formula	symmetry	case	method	result	experiment
Hf2 S5 Se1 Zr1	Cm	-	HSE12	calculated lowest direct band-gap energy E$_{dir}$ 2.575 eV	-
ScOI (scandium oxyiodide)	C2/m	(100) biaxial strain, ε = -1%	HSE06+D3	calculated lowest direct band-gap energy E$_{dir}$ 3.405 eV; energy relative to the unstrained structure 2.390 meV atom⁻¹; average in-plane normal stress (+ tensile, − compressive) -1.610 GPa	-
SrLaGaO$_{4}$ (strontium lanthanum gallate)	I4mm	-	DSH	calculated lowest direct band-gap energy E$_{dir}$ 6.251 eV	-
As2 O6 Pb1	P-31m	external pressure of 7.5 GPa	GLLB-SC	calculated lowest direct band-gap energy E$_{dir}$ 3.723 eV	-
Sn2Te5	C2/m	-	M11	calculated lowest direct band-gap energy E$_{dir}$ 4.770 eV	-
Ba1 Ge3 Te4	Pm	-	TASK	calculated lowest direct band-gap energy E$_{dir}$ 1.059 eV	-
C6 Cl2 F4	P2$_{1}$/c	-	r2SCAN+D3(BJ)-ATM	calculated lowest direct band-gap energy E$_{dir}$ 4.095 eV	-
H6 Pd1 Sr1	R-3m	-	rMS-RPBEl	calculated lowest direct band-gap energy E$_{dir}$ 3.176 eV	-
Al1 Ge1 P1 S1	P3m1	constrained to the AlPSiS lattice	DD-RSH-CAM	calculated lowest direct band-gap energy E$_{dir}$ 2.879 eV	-
NaTaO3	Pm-3m	on the lattice of NaUO3	r²SCAN	calculated lowest direct band-gap energy E$_{dir}$ 2.834 eV	unstrained NaTaO3 (perovskite, Pnma): band gap = 4.0 eV (approximate)
C$_{4}$H$_{5}$BrClN$_{3}$	P-1	-	HISS	calculated lowest direct band-gap energy E$_{dir}$ 3.834 eV	-
Pb1 S4 Sr3	P4/mmm	-	HSE06	calculated lowest direct band-gap energy E$_{dir}$ 1.872 eV	-
epsilon-indium monoselenide	-	-	HSE12s	calculated lowest direct band-gap energy E$_{dir}$ 1.266 eV	band gap = 1.31 eV (4 K, near-band-edge photoluminescence peak)
ordered GaSe$_{0.625}$S$_{0.375}$	P3m1	(0001) biaxial strain, ε = -1%	GLLB-SC	calculated lowest direct band-gap energy E$_{dir}$ 2.477 eV	-
C2H14F4O5SZr	P-1	-	HSE06+D3(BJ)	calculated lowest direct band-gap energy E$_{dir}$ 6.260 eV	-
CdS (cadmium sulfide)	R3m	uniaxially strained by -1.5% along [1-100]	TASK	calculated lowest direct band-gap energy E$_{dir}$ 2.643 eV	unstrained CdS (greenockite, P63mc): band gap = 2.4 eV
Ag1 Hg1 I1 S1	Pmma	(001) biaxial strain, ε = +1.6%	WC	calculated lowest direct band-gap energy E$_{dir}$ 1.213 eV	-
Cd3Zn3Se5Te	P3m1	-	HSE06	calculated lowest direct band-gap energy E$_{dir}$ 1.382 eV; 50th-percentile optical transition energy 5.827 eV	-
Rb2CdGeSe4	I-4	-	r2SCAN0	calculated lowest direct band-gap energy E$_{dir}$ 3.394 eV	-
Al1 Sb1 Si1	P3m1	(11-20) biaxial strain, ε$_{∥}$ = +3%, ε$_{⊥}$ = 0	HSE06	calculated lowest direct band-gap energy E$_{dir}$ 0.357 eV	-
MgSnO$_{3}$ (magnesium metastannate)	Cmcm	-	DD-RSH-CAM	calculated lowest direct band-gap energy E$_{dir}$ 5.113 eV	-
ordered Rb$_{1.5}$Na$_{0.5}$S	P-4m2	-	PBEsol0	calculated lowest direct band-gap energy E$_{dir}$ 3.542 eV	-
Ga2AlB2As5	Cm	+1% biaxial strain in the (010) plane	r²SCAN	calculated lowest direct band-gap energy E$_{dir}$ 0.740 eV	-
In3 O8 Sc1 Sr2	R-3m	constrained to the Sr$_{2}$In$_{3}$GaO$_{8}$ lattice	DD-r2SCANH	calculated lowest direct band-gap energy E$_{dir}$ 4.883 eV	-